Q: What does PBEsol give for Ru3 Sb1 [Pm-3m]?
A: The lattice constant a is 3.902 Å, the ρ is 11.87 g/cm^3, the mean nearest-neighbour distance is 2.759 Å and the smallest interatomic separation is 2.759 Å.

Task: estimate the LDA result for rutile germanium oxide.
Answer: lattice constant a 4.382 Å and c 2.868 Å
Experimentally, GeO2 (P42/mnm) has a = 4.396 Å (298 K, X-ray powder diffraction).

Task: estimate the PBEsol result for GeSi2N4 [Pm].
Answer: lattice constant a 7.782 Å, unit-cell edge length b 2.978 Å and c 7.798 Å

Task: estimate the PBE result for Te (tellurium) [P3121] (remark: doubtful: the k-mesh, or the interpolation on it, may be too coarse).
Answer: lattice constant a 4.583 Å and c 5.892 Å
Experiment gives Te (P3121) a = 4.457, c = 5.927 Å (trigonal (A8)).

Q: What does r2SCAN give for As(C) in 3C-germanium carbide (1 in every 16 substituted)?
A: The lattice constant a is 4.637 Å, the average bond length at the dopant site (4 nearest neighbors) is 2.311 Å and the relative change in volume per atom is 4.429 %.

Task: estimate the PBEsol result for Ba3Mn2O8 [R-3m].
Answer: lattice constant a 5.659 Å and c 21.25 Å
In the lab, it shows a = 5.711, c = 21.444 Å (rhombohedral (hexagonal setting), powder, 300 K, hexagonal setting, diffraction).

Q: What does PBE give for Bi(S) in ordered Li2S0.5Se0.5 [R-3m] (1 in every 4 substituted)?
A: The lattice constant a is 4.254 Å, the c is 20.51 Å, the average bond length at the dopant site (8 nearest neighbors) is 2.751 Å and the relative change in volume per atom is 6.806 %.

Task: estimate the PBE+D3(BJ) result for C1 I1 Y1 [C2/m].
Answer: lattice constant a 7.189 Å, unit-cell edge length b 3.850 Å, c 10.36 Å, ρ 5.292 g/cm^3, mean nearest-neighbour distance 2.244 Å and conventional unit cell angle β 93.85 degrees
Experiment gives C1 I1 Y1 (C2/m) a = 7.217, b = 3.881, c = 10.435 Å (layered monoclinic C2/m, 300 K, x-ray powder diffraction, on the paper's own axes).

Q: What does r2SCAN give for Al2 Ta1 Ti1 [C2/m]?
A: The lattice constant a is 11.91 Å, the unit-cell edge length b is 3.996 Å and the c is 9.103 Å.

Q: What does PBEsol give for ordered Mg0.5Cd0.5S [R3m]?
A: The lattice constant a is 4.065 Å and the c is 19.82 Å.

Task: estimate the PBEsol result for La1 O8 Ta2 Y1 [P2].
Answer: lattice constant a 5.198 Å, unit-cell edge length b 5.555 Å, c 5.379 Å, ρ 7.730 g/cm^3, mean nearest-neighbour distance 1.992 Å and conventional unit cell angle β 96.95 degrees

Task: estimate the PBEsol result for ordered PtGe0.5Si0.5 [Pmn21].
Answer: lattice constant a 3.627 Å, unit-cell edge length b 5.710 Å, c 5.999 Å, ρ 13.12 g/cm^3, mean nearest-neighbour distance 2.459 Å and smallest interatomic separation 2.420 Å

Task: estimate the PBEsol result for Li4GeO4 [Cmcm].
Answer: lattice constant a 7.782 Å, unit-cell edge length b 7.327 Å and c 6.045 Å
When Li4GeO4 (Cmcm) is measured, a = 7.76, b = 7.36, c = 6.05 Å (diffraction, on the paper's own axes).

Task: estimate the PBEsol result for Fe1 V3 Zr2 [R-3m].
Answer: lattice constant a 5.161 Å and c 11.95 Å

Task: estimate the PBE result for Cd substituting for In in wurtzite InN [P63mc] (1 in 18).
Answer: lattice constant a 3.584 Å, c 5.806 Å, average bond length at the dopant site (4 nearest neighbors) 2.269 Å and relative change in volume per atom 0.335 %

Task: estimate the PBE result for Zr(Ta) (next to 10 Al and 2 Ta) in Al5 Ta3 [Pmmm] (8.33% Zr doping, +1.2% biaxial strain in the (010) plane).
Answer: lattice constant a 3.909 Å, unit-cell edge length b 4.062 Å, c 8.397 Å, average bond length at the dopant site (12 nearest neighbors) 2.908 Å and relative change in volume per atom 0.614 %